* niobium tungsten telluride NbWTe4 (P-6m2, no. 187): rev-vdW-DF2 formation energy -0.24 eV atom⁻¹
* TaWCo6 intermetallic (P-6m2, no. 187), under biaxial strain of -0.75% in the (0001) plane: EAM (force field) strain energy 1.720 meV per atom, ⟨σ∥⟩ (tension positive) -3.100 GPa
* LiCaAgAl intermetallic (F-43m, no. 216), P = 7.5 GPa: DFT (PBE) lowest q = 0 optical phonon frequency ν_opt (minus sign if imaginary) 151.8 cm⁻¹
* TaP (tantalum monophosphide) (P-6m2, no. 187): PBE+SOC computed electronic band gap 0.00 eV [measured: TaP (I41md): band gap 0 eV (metallic, no gap)]
* rubidium iron oxide Rb5Fe3O6 (I-42d, no. 122): PBE+U formation energy -1.57 eV atom⁻¹
* RuW7 intermetallic (Im-3m, no. 229), uniaxially strained by +0.8% along [111]: DFT (PBEsol) DOS near EF (about ±0.2 eV) 0.694 states/eV per atom, strain energy 1.127 meV per atom, uniaxial stress (+ tensile, − compressive) 3.034 GPa
* ordered TiS0.5Se1.5 (P3m1, no. 156): PBE+D3(BJ) V/N 19.9 Å³ per atom
* barium bismuth niobium oxide Ba2BiNbO6 (Amm2, no. 38): DFT (PBEsol) (remark: doubtful) hole conductivity effective mass (directional harmonic mean) 0.350 m₀
* Sn3HfSe6S2, sheet: DFT (PBEsol) VBM depth below vacuum 6.07 eV
* NbO2 (niobium(IV) oxide) (P42/mnm, no. 136), constrained to the RuO2 lattice: MACE-MPA-0 (machine-learned potential) (remark: without LO-TO splitting) highest-frequency Γ mode without LO–TO splitting 749 cm⁻¹
* Ga2AsBr (R3m, no. 160), under biaxial strain of -1% in the (0001) plane: rev-vdW-DF2 V/N 27.9 Å³ per atom
* double perovskite MoNiBa2O6 (Fm-3m, no. 225): DFT (PBEsol) V/N 12.8 Å³ per atom [measured: volume 13.03 Å³/atom (diffraction)]